With MACE-MPA-0 (machine-learned potential), we obtain for Sn5S2Se3 in Immm (at 0.5 GPa) a volume of 26.5 Å³/atom.

With rev-vdW-DF2, we obtain for WReS2Se2 in P-6m2, No. 187 (under biaxial strain of +0.75% in the (0001) plane) a density of states within about 0.2 eV of the Fermi level of 0.432 states/eV per atom, an energy relative to the unstrained cell of 1.255 meV/atom and a mean in-plane stress, positive in tension of 1.276 GPa.

Calculations on GaLuO3 in R32, No. 155 with MACE-MPA-0+D3(BJ) (machine-learned potential) yield a bulk modulus of 185 GPa.

Calculations on rock-salt NaBr in Fm-3m, No. 225 with DFT-LDA yield a mean electron mass of 0.30 m_e.

With PET-OMat-S (machine-learned potential), we obtain for Ta3W2Ru5 in P2/m, No. 10 (at a pressure of 4 GPa) a volume of 15.4 Å³/atom.

With PBE+D3(BJ), we obtain for 3R-WS2 in R3m, No. 160 ((10-10) in-plane biaxial strain of +2%, no out-of-plane cell relaxation) a lowest optical phonon at the zone centre (negative if imaginary) of 289.1 cm⁻¹.

With GFN1-xTB (tight binding), we obtain for alpha-Si3N4 in P31c, No. 159 a volume of 11.4 Å³/atom. Experiment gives it a volume of 10.49 Å³/atom (diffraction).

Calculations on GaScInN3 in P3m1, No. 156 with DFT (PBE) yield a mean electron mass of 0.17 m_e.

Calculations on CrB in Cmcm, No. 63 (+2% [010] uniaxial strain) with DFT-LDA (remark: without LO-TO splitting) yield a top optical phonon of 854 cm-1.

With DFT (PBEsol), we obtain for ZnPtAs2 in R3m a density of states within about 0.2 eV of the Fermi level of 0.497 states/eV per atom and a mean Fermi velocity of 6.040 10⁵ m/s.

Calculations on Cs2LiVS4 in Fddd (+1.2% uniaxial strain along [010]) with GLLB-SC yield a hole mass (harmonic mean over directions) of 2.647 m_e.

Calculations on NaFeSn2O6 in C2/c, No. 15 (FM ordering) with r2SCAN meta-GGA yield a net moment of 0.50 μB/atom.

With DFT-LDA, we obtain for MnBi2P2I2 in R-3m (-1.5% biaxial strain in the (0001) plane) (remark: doubtful) a density of states within about 0.2 eV of the Fermi level of 0.382 states/eV per atom and a spin polarisation near the Fermi level of -10.65 %.

Calculations on AlPS4 in P-42c (+2% biaxial strain in the (001) plane) with PBE+D3(BJ) yield a strain normal to the (001) plane of -2.755 %.

Calculations on a sheet of Au2Te2S with HSE06 hybrid DFT yield a calculated band gap of 0.00 eV.

With PET-OMat-S (machine-learned potential), we obtain for MoNi2Cu in P-6m2, No. 187 a bulk modulus of 181 GPa.